Computed values

## CuPt-ordered In₂AsSb (R3m, rhombohedral)
LDA (VWN) results
density of states within about 0.2 eV of the Fermi level: 0.049 states/eV per atom

## orthorhombic SnTi₃, -4.5% biaxial strain in the (001) plane
OFR2 results
density of states within about 0.2 eV of the Fermi level: 0.908 states/eV per atom
energy relative to the unstrained cell: 65.37 meV/atom
mean in-plane stress, positive in tension: -14.17 GPa

## Mn2O3 (R-3c)
DFT (PBEsol) results
density of states within about 0.2 eV of the Fermi level: 0.613 states/eV per atom
largest spin moment on one atom: 2.385 μB
measured: Mn2O3 (Pbca): ordered moment = 3.5 μB (for Mn, 2 K, neutron powder diffraction)

## IrCuMo₄WTa (Pmm2, orthorhombic)
r2SCAN meta-GGA results
density of states within about 0.2 eV of the Fermi level: 1.085 states/eV per atom

## MoCr₂WZr₂ (C2/m, monoclinic)
OFR2 results
density of states within about 0.2 eV of the Fermi level: 0.591 states/eV per atom

## CoV₅Si₂ (P4̄m2, tetragonal), +3.6% uniaxial strain along [110]
DFT (PBEsol) results
density of states within about 0.2 eV of the Fermi level: 0.778 states/eV per atom
energy relative to the unstrained cell: 14.49 meV/atom
uniaxial stress, positive in tension: 10.58 GPa

## FeB-type TiSi (Pnma, orthorhombic), +3% shear strain between [010] and [001]
rev-vdW-DF2 results
density of states within about 0.2 eV of the Fermi level: 0.312 states/eV per atom

## InSbSTe₂ (Imm2, orthorhombic), on the lattice of BiSbSTe2
AM05 results
density of states within about 0.2 eV of the Fermi level: 0.503 states/eV per atom

## Mo4Ag3 (Fmmm)
BEEF-vdW results
density of states within about 0.2 eV of the Fermi level: 0.777 states/eV per atom

## W6SeS3 (Amm2)
mBEEF results
density of states within about 0.2 eV of the Fermi level: 0.682 states/eV per atom

## La3Cu2Zn4 (C2/m)
HISS results
density of states within about 0.2 eV of the Fermi level: 0.662 states/eV per atom

## Sn₄Pt (Ccce, orthorhombic)
MS-B86bl results
density of states within about 0.2 eV of the Fermi level: 0.300 states/eV per atom

## WRuCu (I4mm), on the lattice of NbRuCu
r2SCAN meta-GGA results
density of states within about 0.2 eV of the Fermi level: 0.629 states/eV per atom
mean Fermi velocity: 2.622 10⁵ m/s
spin polarisation near the Fermi level: 22.12 %
elastic constant C11: 205.2 GPa
elastic constant C12: 237.8 GPa
elastic constant C13: 153.2 GPa

## TaS2 (R-3m), at 6 GPa
HSE06+D3(BJ) results
density of states within about 0.2 eV of the Fermi level: 0.360 states/eV per atom
mean Fermi velocity: 7.077 10⁵ m/s

## MoFeIr2 (P4/mmm), +2.4% uniaxial strain along [001]
DFT (PBEsol) results
density of states within about 0.2 eV of the Fermi level: 0.741 states/eV per atom
mean Fermi velocity: 4.064 10⁵ m/s
energy relative to the unstrained cell: 9.924 meV/atom
uniaxial stress, positive in tension: 9.896 GPa

## AgTbS₂ (R3̄m, rhombohedral)
DFT (PBEsol) results
density of states within about 0.2 eV of the Fermi level: 1.958 states/eV per atom
mean Fermi velocity: 0.331 10⁵ m/s
spin polarisation near the Fermi level: -100 %
largest spin moment on one atom: 5.733 μB

## Pb2CdSSe2 (I4mm), +1.6% biaxial strain in the (001) plane
DFT (PBEsol) results
density of states within about 0.2 eV of the Fermi level: 0.085 states/eV per atom
energy relative to the unstrained cell: 4.726 meV/atom
mean in-plane stress, positive in tension: 1.888 GPa

## SnAu₂In₅Sb (Imm2, orthorhombic)
DFT-LDA results
density of states within about 0.2 eV of the Fermi level: 0.406 states/eV per atom

## Bi₂Zn₂Ba (P3̄m1, trigonal)
HSE06 hybrid DFT results
density of states within about 0.2 eV of the Fermi level: 0.042 states/eV per atom

## Mo₃Cr₂Nb₃ (Immm, orthorhombic), on the lattice of Nb3W2Mo3
DFT (PBEsol) results
density of states within about 0.2 eV of the Fermi level: 0.598 states/eV per atom

## 1T-PdSe₂, +1% uniaxial strain along [1-100]
DFT-LDA results
density of states within about 0.2 eV of the Fermi level: 0.403 states/eV per atom
mean Fermi velocity: 5.771 10⁵ m/s
energy relative to the unstrained cell: 0.544 meV/atom
uniaxial stress, positive in tension: 1.002 GPa

## AlMoNb₂ (Fm3̄m, cubic)
HSE06 hybrid DFT results
density of states within about 0.2 eV of the Fermi level: 0.907 states/eV per atom
mean Fermi velocity: 3.578 10⁵ m/s
elastic constant C11: 162.2 GPa
elastic constant C12: 209.8 GPa
elastic constant C44: 77.59 GPa

## Hf3IrPdIn3 (P-6), -2% biaxial strain in the (11-20) plane
r2SCAN meta-GGA results
density of states within about 0.2 eV of the Fermi level: 0.385 states/eV per atom
mean in-plane stress, positive in tension: -4.319 GPa

## CaMoF6 (Fm-3m)
SCAN results
density of states within about 0.2 eV of the Fermi level: 0.940 states/eV per atom
spin polarisation near the Fermi level: 100 %
largest spin moment on one atom: 1.741 μB

## CoMn₂Ge (F4̄3m, cubic)
rSCAN results
density of states within about 0.2 eV of the Fermi level: 0.502 states/eV per atom
mean Fermi velocity: 3.937 10⁵ m/s
spin polarisation near the Fermi level: -26.83 %
largest spin moment on one atom: 3.775 μB

## Ce2Pd4CuGa3 (P-4m2)
r2SCAN meta-GGA results
density of states within about 0.2 eV of the Fermi level: 0.723 states/eV per atom
spin polarisation near the Fermi level: 17.45 %
largest spin moment on one atom: 0.963 μB

## CoTi₃Hf₃SeS (P6̄, hexagonal), -1.6% biaxial strain in the (0001) plane
TM results
density of states within about 0.2 eV of the Fermi level: 0.664 states/eV per atom

## CsLaPb2O6 (P4/mmm)
r2SCAN meta-GGA results
density of states within about 0.2 eV of the Fermi level: 0.228 states/eV per atom

## RhGdP (I4₁md, tetragonal)
HSE06 hybrid DFT results
density of states within about 0.2 eV of the Fermi level: 0.366 states/eV per atom
spin polarisation near the Fermi level: 7.69 %
largest spin moment on one atom: 7.053 μB

## NbO (Pm3̄m, cubic), +6.75% shear strain between [001] and [110]
N12-SX results
density of states within about 0.2 eV of the Fermi level: 0.233 states/eV per atom

## InPdU (P6̄2m, hexagonal)
r2SCAN meta-GGA results
density of states within about 0.2 eV of the Fermi level: 1.043 states/eV per atom
spin polarisation near the Fermi level: 46.62 %
largest spin moment on one atom: 2.471 μB
measured: ordered moment = 1.5 μB (ZrNiAl type, single crystal, for U, square-up +-++- structure below 8.5 K, neutron diffraction)

## NiPtCo₆ (C2/m, monoclinic), +1.2% uniaxial strain along [100]
r2SCAN meta-GGA results
density of states within about 0.2 eV of the Fermi level: 0.801 states/eV per atom
spin polarisation near the Fermi level: -67.25 %
largest spin moment on one atom: 2.009 μB